C11: theory against experiment

zinc-blende AlAs (F-43m): lab: 119.3 GPa (zinc blende, 300 K); 119.9 GPa (zincblende) | calculated: PBEsol 107.8 GPa; PBE 103.9 GPa; HSE06 116 GPa; r²SCAN 117.5 GPa; PBE0 117 GPa
panichiite ((NH4)2SnCl6): lab: 21.7 GPa (cubic, single crystal, 292 K) | calculated: r2SCAN+rVV10 23.6 GPa
γ′-Ni3Ga: lab: 191.1 GPa (rectangular parallelepiped resonance) | calculated: PBE 236.2 GPa; SevenNet-l3i5 (machine-learned potential) 241 GPa; r2SCAN+rVV10 273.4 GPa; PBEsol 267.2 GPa; r²SCAN 271 GPa
ZrCo2 (Fd-3m): lab: 233 GPa | calculated: EAM (force field) 228.1 GPa; r²SCAN 308 GPa; SevenNet-0 (machine-learned potential) 218.8 GPa; PBEsol 315.8 GPa
LiYF4 (I41/a): lab: 121 GPa (tetragonal, single crystal, 298 K) | calculated: PBE+D3 122 GPa; PBE0 125 GPa; PBEsol 122 GPa; r²SCAN 126 GPa; HSE06 125 GPa
rhombohedral Bi (R-3m): lab: 63.7 GPa (single crystal, 295 K); 63.5 GPa (single crystal, 300 K); 63.4 GPa (at 290 K, by ultrasonic pulse echo overlap, on a single crystal); 63.22 GPa (single crystal, ultrasonic pulse echo) | calculated: PBEsol 77.07 GPa; vdW-DF3-opt2 75.5 GPa; LDA 85.21 GPa; PBE 66.01 GPa; r²SCAN 72.3 GPa
zinc-blende InAs (F-43m): lab: 83.3 GPa | calculated: PBE0 87.1 GPa; LDA 84.3 GPa; PBEsol 78.52 GPa; PBE 70.6 GPa; HSE06 83.9 GPa
cubic Laves phase YAl2: lab: 171 GPa | calculated: r²SCAN 189.4 GPa; LDA 190 GPa; HSE06 187 GPa; PBEsol 182.2 GPa; PBE 172.4 GPa